r²SCAN gives Cr8C5P3 (C2) a density of 6.233 g/cm³, a mean distance to the nearest neighbour of 2.015 Å, a lattice constant a of 7.793 Å, a lattice constant b of 7.339 Å, a lattice constant c of 5.647 Å and a β of the conventional cell of 110.2 °.

HSE06 predicts that Ni substituting for Nb in NbS (P3m1) (1 in 18) has a density of states within about 0.4 eV of the Fermi level of 0.439 states/eV per atom.

r²SCAN gives a neutral missing Ca atom (VCa) (next to 10 Ca and 2 Mg) in Ca5 Mg1 (P-62m) (36-atom supercell) a density of states within about 0.4 eV of the Fermi level of 1.030 states/eV per atom.

AM05 predicts that Ag1 La2 Si3 (Fmmm) has a density of states within about 0.4 eV of the Fermi level of 0.422 states/eV per atom.

DD-r2SCANH gives Li2 Se2 Si1 Te2 Zn1 (C2) a computed band gap of 2.6 eV.

LDA predicts that neutral H in an interstitial position (H_i) in Al1 Ca1 In1 S4 (Cmcm) (28-atom supercell) has a computed widest gap near the Fermi level of 0.652 eV and a computed gap between filled and empty levels of 0.000 eV.

PET-OMat-S (machine-learned potential) gives the (010) surface plane of Br3 Li1 Sn1 (P21/m) (film 4.3 angstroms in thickness) a surface energy of 0.1 J/m².

HSE06 predicts that As replacing O (AsO) (3-fold site) in Hf1 Nb3 O6 (R-3) (substituted fraction x = 1/24) has a computed widest gap near the Fermi level of 0.934 eV, a computed gap between filled and empty levels of 0.838 eV, a net spin moment of the cell of 1 μB and a largest spin moment on one atom of 0.206 μB.

r²SCAN predicts that Ge1 Si5 (Pm) has a lattice constant a of 3.858 Å, a lattice constant b of 6.377 Å and a lattice constant c of 10.20 Å.

In experiments on bulk KO3I (P1), the optical gap is 4.02 eV (single crystal, 298 K, optical absorption edge). HSE06@PBE predicts that the (11-20) surface plane of rhombohedral KO3I (R3m) (film 12.3 angstroms in thickness) has a computed smallest direct gap of 4.223 eV.

Experimentally, bulk CaF2 (Fm-3m) has a band gap of 12.0 eV. r2SCAN+D4 gives the (311) surface of CaF2 (Fm-3m) (6.5 Å film) a computed band gap of 6.9 eV.

r2SCAN+D3(BJ) gives the (110) surface plane of F6 Na1 Rb2 Ru1 (Fm-3m) (film 12.0 angstroms in thickness) (remark: doubtful: the reference from which the result counts may be unsound) a surface energy of 0.5 J/m².

r²SCAN predicts that a slab cut parallel to the (100) plane of Ba1 Fe1 Si3 (slab thickness of about 8 Å, indexed in the ordered cell, Fe atoms nearest the surface replaced with Cu) has a work function of 3.1 eV.

HSE06 gives the (001) surface plane of Nb2 Ti3 (I4/mmm) (film 7.3 angstroms in thickness) a work function of 3.4 eV.

MACE-MPA-0 (machine-learned potential) gives Pd1 Ti1 Zr1 (I4mm) (remark: without LO-TO splitting) a top optical phonon of 249 cm⁻¹.

HSE06 predicts that Ga replacing Zn (GaZn) in As2 Ba2 Zn1 (C2/c) (substituted fraction x = 1/6) (remark: doubtful) has a net spin moment of the cell of 0.000 μB and a largest spin moment on one atom of 0.000 μB.

PBEsol gives Cu1 Mg1 Ni1 Y1 (F-43m) a density of states within about 0.4 eV of the Fermi level of 0.660 states/eV per atom.

r²SCAN gives a neutral Co vacancy (site 1 of 2) in Sc4Co3Ga (P4/mmm) (32-atom cell) a density of states within about 0.4 eV of the Fermi level of 0.468 states/eV per atom, a spin polarisation near the Fermi level of 5.86 % and a largest spin moment on one atom of 1.332 μB.

MACE-MPA-0+D3(BJ) (machine-learned potential) gives ordered YOBr0.5I0.5 (P4mm) (remark: doubtful: it relaxed to a cell whose proportions differ from the given one's by over 8%) a shear modulus (Hill average) of 39.34 GPa, a Young's modulus (Hill average) of 95.73 GPa, an elastic constant C11 of 146.1 GPa, an elastic constant C12 of 33.72 GPa, an elastic constant C13 of 28.76 GPa and an elastic constant C33 of 67.20 GPa.

sX-LDA gives the (101) surface plane of Be1 Na1 P1 (P4/nmm) (film 13.0 angstroms in thickness) a computed band gap of 0.8 eV.

PBEsol+DMFT gives Hf2 N6 Nb1 Zr3 (P4mm) a largest lasting moment of a d shell in the paramagnet of 0.120 μB and a largest instantaneous moment of a d shell of 1.613 μB.

PBEsol gives the (11-20) surface plane of Ni2 Sn1 (P63/mmc) (film 8.5 angstroms in thickness) a computed band gap of 0.0 eV.

PET-OMat-S (machine-learned potential) gives the (100) surface of CoAu3Cu2Sn6 (C2/m) (13.0 Å film) a surface energy of 0.7 J/m².

LDA gives Bi replacing Te (BiTe) in ordered GeS0.5Te0.5 (R3m) (with 25% bismuth) a computed gap between filled and empty levels of 0.000 eV.